DFT results

compound  symmetry  system  lab value  theory  remark  result
orthorhombic ordered Ba0.5Sr0.5Hf0.5Zr0.5O3  Pmmm  -  -  DFT-PBE  doubtful  hole mass (harmonic mean over directions) 1.277 m_e
LaLuTa2O8  P2  -  -  DFT-PBEsol  doubtful  hole mass (harmonic mean over directions) 2.412 m_e
zinc-blende CdTe  F-43m  -  hole mass 0.72 mₑ (of the heavy hole)  LDA (VWN)  -  hole mass (harmonic mean over directions) 0.082 m_e
W2SSe3  -  sheet, +3% uniaxial strain in its plane, at right angles to a shortest lattice vector, other dimensions held  -  DFT-r2SCAN  doubtful  hole mass (harmonic mean over directions) 2.198 m_e
tetragonal ordered Cd0.2Zn0.8Se  I-4m2  +2.4% isotropic strain within the (001) plane  -  DFT (LDA)  -  hole mass (harmonic mean over directions) 0.187 m_e; energy relative to the unstrained cell 5.941 meV/atom; mean in-plane stress, positive in tension 1.695 GPa
orthorhombic ordered Sn0.5Ge0.25Si0.25O2  Cmm2  -1% isotropic strain within the (001) plane  -  DFT-PBE  -  hole mass (harmonic mean over directions) 1.539 m_e; energy relative to the unstrained cell 2.360 meV/atom; mean in-plane stress, positive in tension -3.225 GPa
MgCd2ZnTe4  Cm  -  -  DFT-PBEsol  -  hole mass (harmonic mean over directions) 0.246 m_e
rhombohedral ordered OsGe0.25Si0.75  R3  -  -  DFT-PBEsol  doubtful  hole mass (harmonic mean over directions) 1.025 m_e